compound  space group  system  theory  remark  highest-frequency Γ mode without LO–TO splitting [cm⁻¹]  lab value
RuCo2NiSi8  P4/mmm  -  SevenNet-l3i5 (machine-learned potential)  without LO-TO splitting  401  -
TaMo  Pm-3m  -  PBEsol  without LO-TO splitting  230  -
B4 magnesium oxide  -  -  PBEsol  without LO-TO splitting  526  MgO (rocksalt, Fm-3m): highest zone-centre phonon 396 cm⁻¹ (single crystal, 300 K, infrared spectroscopic ellipsometry)
tetragonal LaNbC2  P4/mmm, #123  -  PBEsol  without LO-TO splitting  577  -
hexagonal Cs3AuS  P63/mmc, #194  -  SevenNet-l3i5 (machine-learned potential)  doubtful: it relaxed to a cell whose proportions differ from the given one's by over 8%; without LO-TO splitting  233  -
BiAlO2Te  I4mm  -  LDA  without LO-TO splitting  623  -
2H-SiC  P63mc  -  PBE+D3  without LO-TO splitting  827  SiC (3-layer polytype, F-43m): highest zone-centre phonon 795 cm⁻¹ (Raman)
monoclinic ZrGeSi2O8  C2, #5  -  MACE-MPA-0+D3(BJ) (machine-learned potential)  without LO-TO splitting  998  -
trigonal BaInAs  P3m1, #156  -  SevenNet-0+D3(BJ) (machine-learned potential)  without LO-TO splitting  133  -
SnSi5C6  P3m1  at 3 GPa  PET-OMat-S (machine-learned potential)  without LO-TO splitting  921  -
orthorhombic GaAl2P2As  Imm2, #44  -  PBEsol  without LO-TO splitting  433  -
trigonal In4B2NSb5  P3m1, #156  -  MACE-MPA-0 (machine-learned potential)  without LO-TO splitting  659  -
monoclinic WFe2B3  C2/m, #12  -  SevenNet-l3i5 (machine-learned potential)  without LO-TO splitting  723  -
Cd5S2SeTe2  I-4m2  -  PBE  without LO-TO splitting  247  -
cubic Pb2HfTiO6  Fm-3m, #225  -  SevenNet-l3i5 (machine-learned potential)  without LO-TO splitting  802  -
monoclinic YSc2In2N5  Cm, #8  -  MACE-MPA-0 (machine-learned potential)  without LO-TO splitting  552  -
tetragonal Ba3HfPb2O9  P4/mmm, #123  -  SevenNet-l3i5 (machine-learned potential)  without LO-TO splitting  658  -
ZrN  P63/mmc  +2.25% biaxial strain in the (10-10) plane  PET-OMat-S (machine-learned potential)  without LO-TO splitting  584  -
trigonal WMoSTe3  P3m1, #156  biaxial ε∥ = +1%, (0001) plane  rev-vdW-DF2  without LO-TO splitting  385  -
diamond cubic silicon  -  -  MS2  without LO-TO splitting  537  highest zone-centre phonon 520 cm⁻¹ (Raman scattering)
orthorhombic WNbSiGe  Pmm2, #25  -  PET-OMAD-S (machine-learned potential)  without LO-TO splitting  431  -
tetragonal Ba2TiNbO6  P4/mmm, #123  -  MACE-MPA-0 (machine-learned potential)  without LO-TO splitting  464  -
2H-silver  -  biaxial ε∥ = +1.2%, (10-10) plane  EAM (force field)  without LO-TO splitting  161  -
defect chalcopyrite zinc indium selenide  -  -  PBE  without LO-TO splitting  201  -